Simulation summary

When Mg2PbS3 (P-3m1) is calculated with DFT-LDA, the volume is 19.6 Å³/atom. We ran MS0 on orthorhombic Zr2ZnIn (Cmmm) and found that its volume is 20.1 Å³/atom. We ran DFT (PBEsol) on AlB2-type YB2 and found that its volume is 11.8 Å³/atom. Measurements on YB2 (P6/mmm) find a volume of 11.98 Å³/atom (diffraction). We ran r2SCAN meta-GGA on orthorhombic MgZnO2 (Cmmm) (ε_biax = +1.5% in the (001) plane) and found that its volume is 12.5 Å³/atom.